DFT results

Formula  Space group  Case  Functional  Atomic volume [Å³/atom]  experiment
cubic Y2O3  Ia-3  -  PBE  15  volume = 14.87 Å³/atom (diffraction)
orthorhombic BaO6SrZr2  Cmmm  -  SevenNet-0 (machine-learned potential)  15  -
HfNiGe2Si2  F222  -  PBEsol  15  -
Au3Li  Pm-3m  -  optB88-vdW  17  volume = 15.68 Å³/atom (diffraction)
CoPtCu6  P-6m2  -  PBE  12  -
B3 MgO  -  -  r2SCAN  12  MgO (Fm-3m): volume = 9.35 Å³/atom (300 K, diffraction)
tetragonal NSZr2  P4/mmm  -  optB88-vdW  15  -
tetragonal ordered Sn0.75Si0.25  P-4m2  uniaxial [110] strain of -0.8%  r2SCAN  31  -
tetragonal Au2C  P42/mnm  -  PET-MAD-S 1.6 (machine-learned potential)  15  -
trigonal GeSSe  P3m1  -  LDA  20  -
orthorhombic MoN2Ti3  C2221  -  PBE  13  -
trigonal AgLi  P3m1  uniaxial [11-20] strain of +2%  WC  17  unstrained AgLi (Pm-3m): volume = 15.90 Å³/atom (diffraction)